Computed values

Cs2W3O12Te in P6_3 by r2SCAN+D3 => shear modulus of a randomly oriented polycrystal 32.6 GPa, isotropic modulus of elasticity E 82.9 GPa, ν (polycrystalline) 0.273, elastic constant C11 164 GPa, elastic constant C12 65.5 GPa, elastic constant C13 32.4 GPa
alpha-AlCe3 by rev-vdW-DF2 => magnetization M 0.44 μB/atom
Gd-In compound GdIn3 in Pm-3m by PET-OMat (a learned potential that was trained on PBE), at its own relaxed structure and not DFT's => cell volume per atom 25.6 Å3/atom
rhenium silicide (Re4Si7) in Cm by vdW-DF2 => formation energy from the elements -0.04 eV per atom
thallium copper niobium selenide (Tl3CuNb2Se12) in P2_1/c by PBE (remark: it relaxed far from the starting structure) => a 9.937 angstrom, b 13.954 angstrom, c 17.382 angstrom, β 119.08 deg
beta-sodium ferrite by HSEsol => formation energy from the elements -1.81 eV per atom [expt.: formation enthalpy = -698.3 kJ/mol (orthorhombic, 298 K)]
antifluorite magnesium plumbide by PET-MAD, Reuss's bound at 300 K, on a structure that the potential relaxed and DFT didn't => compression modulus 38 GPa [expt.: bulk modulus = 38.6 GPa]
γ'-MoC in P63/mmc by BEEF-vdW => cell volume per atom 10.5 Å3/atom
γ-silver(I) tungstate by rev-vdW-DF2 => cell volume per atom 14.7 Å3/atom
perovskite samarium scandate, single point on the r2SCAN geometry by HSE06 (remark: 4f levels left out) => calculated Eg 6.23 eV [expt.: SmScO3 (Pnma): band gap = 5.55 eV (film, ellipsometry)]
BiCdO2Cl in P21/m by PBE => cell volume per atom 20.9 Å3/atom [expt.: volume = 18.65 Å³/atom (293 K, diffraction)]
cubic spinel cadmium chromite by r²SCAN (remark: the highest of several; with HSE06's ε∞) => longitudinal-optical (LO) phonon frequency at the Brillouin zone center 688 1/cm
Tl3VS4 in I-43m, on the r2SCAN+rVV10 structure by CAM-B3LYP => calculated min. direct gap 5.44 eV [expt.: optical gap = 1.8 eV (optical transmittance edge)]
C16 NiZr2 by vdW-DF2 => elastic constant C33 138 GPa, elastic constant C44 18.6 GPa, elastic constant C66 5.5 GPa [expt.: C33 = 147 GPa (CuAl2 (C16) type), C44 = 23.99 GPa (single crystal, 293 K), C66 = 9.66 GPa (single crystal, 293 K)]
indium phosphide (InP) by BEEF-vdW => compression modulus 58 GPa [expt.: bulk modulus = 71 GPa (cubic)]
LuIr2 in Fd-3m by optB88-vdW => formation energy from the elements -0.84 eV per atom
YCd4O(BO3)3 in Cm, on the r2SCAN structure by DD-RSH-CAM with spin-orbit coupling => calculated min. direct gap 5.48 eV
MnP-type nickel monosilicide in Pnma by PBEsol, Reuss's bound at 300 K, on the crystal relaxed again in that => compression modulus 174 GPa [expt.: bulk modulus = 165 GPa (powder, 300 K, synchrotron X-ray diffraction in a diamond anvil cell)]
Heusler SnMnNi2 in Fm-3m by OFR2 => spin contribution to the Ni magnetic moment 0.27 Bohr magnetons, spin contribution to the Mn magnetic moment 3.59 Bohr magnetons
BiBa6B3S12 in P2_1/c by B3LYP (remark: it relaxed far from the starting structure) => a 13.307 angstrom, b 21.542 angstrom, c 8.765 angstrom, β 102.55 deg
cubic rubidium hexabromostannate by r²SCAN => cell volume per atom 34.7 Å3/atom
rhombohedral bismuth triiodide, r2SCAN+rVV10 optimized structure by DD-r2SCANH with spin-orbit coupling => calculated Eg 2.19 eV [expt.: band gap = 1.73 eV (trigonal layered, bulk)]
RbSc(SeO3)2 in P63mc by r2SCAN+rVV10 => a 5.615 angstrom, c 11.841 angstrom [expt.: a = 5.593, c = 12.233 Å (298 K, diffraction)]
Heusler FeCo2Ge in Fm-3m by HSEsol => formation energy from the elements -0.34 eV per atom [expt.: formation enthalpy = -46.39 kJ/mol (powder, 298 K, high-temperature direct synthesis calorimetry)]